Calculated properties

| crystal | symmetry | system | method | result | experiment |
|---|---|---|---|---|---|
| Ti2RuZn | P4/mmm | +1% uniaxial strain along [001] | r²SCAN | unit-cell parameter a 3.078 angstrom; c-axis lattice parameter 6.280 angstrom; volumetric mass density 7.316 g/cm^3; average nearest-neighbor distance ⟨d$_{NN}$⟩ 2.668 angstrom; min. Zn–1NN distance 2.717 angstrom; largest Zn–ligand distance in the first coordination shell 2.717 angstrom | - |
| Sr2OsO6 | P-3 | - | r²SCAN | unit-cell parameter a 5.478 angstrom; c-axis lattice parameter 4.380 angstrom; volumetric mass density 6.731 g/cm^3; average nearest-neighbor distance ⟨d$_{NN}$⟩ 2.022 angstrom | - |
| LiSc2BiO6 | R3 | - | r²SCAN | unit-cell parameter a 5.374 angstrom; c-axis lattice parameter 14.53 angstrom; volumetric mass density 5.507 g/cm^3; average nearest-neighbor distance ⟨d$_{NN}$⟩ 2.067 angstrom; mean nearest-neighbour (NN) distance of scandium for a coordination number of 6 2.134 angstrom | - |
| theta-aluminum(III) oxide | - | +0.8% axial strain in the [100] direction | r²SCAN | unit-cell parameter a 11.89 angstrom; unit-cell edge length b 2.903 angstrom; c-axis lattice parameter 5.605 angstrom; volumetric mass density 3.608 g/cm^3; average nearest-neighbor distance ⟨d$_{NN}$⟩ 1.786 angstrom; min. Al–1NN distance 1.754 angstrom | Al2O3 (C2/m): a = 11.86, c = 5.63 Å (powder, X-ray diffraction, on the paper's own axes); unstrained Al2O3 (θ, C2/m): density = 3600 kg/m³ (approximate value) |
| Pb$_{5}$C$_{4}$Ge | I-4m2 | - | r²SCAN | unit-cell parameter a 3.844 angstrom; c-axis lattice parameter 28.65 angstrom; volumetric mass density 9.075 g/cm^3; average nearest-neighbor distance ⟨d$_{NN}$⟩ 2.360 angstrom; min. C–1NN distance 2.316 angstrom; largest C–ligand distance in the first coordination shell 2.341 angstrom | - |
| α-Bi$_{2}$SeO$_{5}$ | - | -0.8% axial strain in the [001] direction | r2SCAN+D3(BJ) | unit-cell parameter a 11.39 angstrom; unit-cell edge length b 16.31 angstrom; c-axis lattice parameter 5.436 angstrom; volumetric mass density 7.593 g/cm^3; average nearest-neighbor distance ⟨d$_{NN}$⟩ 1.928 angstrom; min. Bi–1NN distance 2.056 angstrom | Bi2SeO5 (Aem2): a = 11.425, b = 16.244, c = 5.487 Å (293 K, diffraction, on the paper's own axes) |
| tricalcium tungstate (Ca$_{3}$WO$_{6}$) | C2/m | - | r²SCAN | unit-cell parameter a 9.716 angstrom; unit-cell edge length b 5.713 angstrom; c-axis lattice parameter 5.662 angstrom; volumetric mass density 5.080 g/cm^3; average nearest-neighbor distance ⟨d$_{NN}$⟩ 2.037 angstrom; conventional-cell β 123.7 ° | - |
| Ca$_{3}$W$_{2}$N$_{6}$ | I4/mmm | -3.6% biaxial strain parallel to (001) | r²SCAN | unit-cell parameter a 3.745 angstrom; c-axis lattice parameter 20.31 angstrom; volumetric mass density 6.668 g/cm^3; average nearest-neighbor distance ⟨d$_{NN}$⟩ 2.034 angstrom; min. W–1NN distance 1.834 angstrom; largest W–ligand distance in the first coordination shell 1.933 angstrom | - |
| Zr$_{4}$InC$_{2}$Se | P-6m2 | - | r²SCAN | unit-cell parameter a 3.421 angstrom; c-axis lattice parameter 13.79 angstrom; volumetric mass density 6.921 g/cm^3; average nearest-neighbor distance ⟨d$_{NN}$⟩ 2.486 angstrom | - |
| zirconium disilicide (ZrSi$_{2}$) | P2$_{1}$/m | - | r²SCAN | unit-cell parameter a 3.688 angstrom; unit-cell edge length b 3.668 angstrom; c-axis lattice parameter 7.654 angstrom; volumetric mass density 4.870 g/cm^3; average nearest-neighbor distance ⟨d$_{NN}$⟩ 2.570 angstrom; mean nearest-neighbour (NN) distance of silicon for a coordination number of 8 2.708 angstrom | ZrSi2 (C49, Cmcm): density = 4.9 g/cm³ (x-ray) |
| MgCdSTe | R3m | +2% biaxial strain parallel to (0001) | r²SCAN | unit-cell parameter a 4.401 angstrom; c-axis lattice parameter 21.11 angstrom; volumetric mass density 4.170 g/cm^3; average nearest-neighbor distance ⟨d$_{NN}$⟩ 2.624 angstrom; min. S–1NN distance 2.559 angstrom; largest S–ligand distance in the first coordination shell 2.598 angstrom | - |
| TaMoGe2Si2 | Amm2 | - | r²SCAN | unit-cell parameter a 4.661 angstrom; unit-cell edge length b 4.669 angstrom; c-axis lattice parameter 8.136 angstrom; volumetric mass density 8.972 g/cm^3; average nearest-neighbor distance ⟨d$_{NN}$⟩ 2.674 angstrom | - |
| ZnGa$_{2}$STe$_{2}$Se | P1 | +1.6% biaxial strain parallel to (100) | r²SCAN | unit-cell parameter a 5.701 angstrom; unit-cell edge length b 5.925 angstrom; c-axis lattice parameter 6.973 angstrom; volumetric mass density 4.963 g/cm^3; average nearest-neighbor distance ⟨d$_{NN}$⟩ 2.436 angstrom; min. S–1NN distance 2.325 angstrom | - |
| Bi$_{2}$GeO$_{5}$ | Cmc2$_{1}$ | - | r²SCAN | unit-cell parameter a 15.72 angstrom; unit-cell edge length b 5.519 angstrom; c-axis lattice parameter 5.401 angstrom; volumetric mass density 8.088 g/cm^3; average nearest-neighbor distance ⟨d$_{NN}$⟩ 1.956 angstrom; min. O–1NN distance 1.730 angstrom | a = 15.667, b = 5.493, c = 5.376 Å (diffraction, on the paper's own axes) |
| MoRu2Ni | P-6m2 | at 3 GPa | r²SCAN | unit-cell parameter a 2.708 angstrom; c-axis lattice parameter 8.365 angstrom; volumetric mass density 11.15 g/cm^3; average nearest-neighbor distance ⟨d$_{NN}$⟩ 2.579 angstrom; min. Ru–1NN distance 2.546 angstrom; largest Ru–ligand distance in the first coordination shell 2.708 angstrom | - |
| In$_{3}$GaN$_{4}$ | I-42m | +2% biaxial strain parallel to (001) | r²SCAN | unit-cell parameter a 4.981 angstrom; c-axis lattice parameter 9.460 angstrom; volumetric mass density 6.654 g/cm^3; average nearest-neighbor distance ⟨d$_{NN}$⟩ 2.050 angstrom; min. In–1NN distance 2.166 angstrom; largest In–ligand distance in the first coordination shell 2.188 angstrom | - |
| Ga$_{4}$Te$_{3}$Se | Pm | - | r2SCAN+D3(BJ) | unit-cell parameter a 6.915 angstrom; unit-cell edge length b 4.001 angstrom; c-axis lattice parameter 8.703 angstrom; volumetric mass density 5.294 g/cm^3; average nearest-neighbor distance ⟨d$_{NN}$⟩ 2.516 angstrom; conventional-cell β 105.2 ° | - |
| Mg$_{2}$Cd$_{2}$SSe$_{3}$ | P3m1 | -1% biaxial strain parallel to (11-20) | r²SCAN | unit-cell parameter a 4.217 angstrom; c-axis lattice parameter 13.59 angstrom; volumetric mass density 4.260 g/cm^3; average nearest-neighbor distance ⟨d$_{NN}$⟩ 2.548 angstrom; min. Cd–1NN distance 2.559 angstrom; largest Cd–ligand distance in the first coordination shell 2.651 angstrom | - |
| Cd$_{4}$Hg$_{2}$STe$_{5}$ | P3m1 | -1% biaxial strain parallel to (0001) | r²SCAN | unit-cell parameter a 4.525 angstrom; c-axis lattice parameter 22.52 angstrom; volumetric mass density 6.324 g/cm^3; average nearest-neighbor distance ⟨d$_{NN}$⟩ 2.756 angstrom; min. S–1NN distance 2.538 angstrom; largest S–ligand distance in the first coordination shell 2.689 angstrom | - |
| tetragonal YNbO4 | I41/a | +1.5% uniaxial strain along [001] | r²SCAN | unit-cell parameter a 5.184 angstrom; c-axis lattice parameter 11.15 angstrom; volumetric mass density 5.450 g/cm^3; average nearest-neighbor distance ⟨d$_{NN}$⟩ 1.949 angstrom; min. O–1NN distance 1.872 angstrom; largest O–ligand distance in the first coordination shell 1.872 angstrom | unstrained YNbO4 (fergusonite, tetragonal, I41/a): density = 5.7 g/cm³ (natural mineral); unstrained YNbO4 (fergusonite-(Y), scheelite type, I41/a): a = 5.16, c = 10.89 Å |
| KNa2LaI6 | R3 | +0.5% biaxial strain in the (0001) plane | r²SCAN | unit-cell parameter a 8.238 angstrom; c-axis lattice parameter 22.37 angstrom; volumetric mass density 3.734 g/cm^3; average nearest-neighbor distance ⟨d$_{NN}$⟩ 3.220 angstrom; min. Na–1NN distance 3.185 angstrom; largest Na–ligand distance in the first coordination shell 3.313 angstrom | - |
| B$_{4}$P$_{2}$AsSb | R3m | under an applied pressure of 3 GPa | PBEsol | unit-cell parameter a 3.349 angstrom; c-axis lattice parameter 32.93 angstrom; volumetric mass density 4.703 g/cm^3; average nearest-neighbor distance ⟨d$_{NN}$⟩ 1.996 angstrom; min. Sb–1NN distance 2.132 angstrom; largest Sb–ligand distance in the first coordination shell 2.245 angstrom | - |
| MgCdSi$_{2}$As$_{4}$ | I-4 | - | r²SCAN | unit-cell parameter a 5.913 angstrom; c-axis lattice parameter 10.82 angstrom; volumetric mass density 4.323 g/cm^3; average nearest-neighbor distance ⟨d$_{NN}$⟩ 2.429 angstrom; min. Mg–1NN distance 2.609 angstrom; largest Mg–ligand distance in the first coordination shell 2.609 angstrom | - |
| Mg5TiAl2 | C222 | - | r²SCAN | unit-cell parameter a 6.094 angstrom; unit-cell edge length b 8.503 angstrom; c-axis lattice parameter 6.107 angstrom; volumetric mass density 2.344 g/cm^3; average nearest-neighbor distance ⟨d$_{NN}$⟩ 2.965 angstrom | - |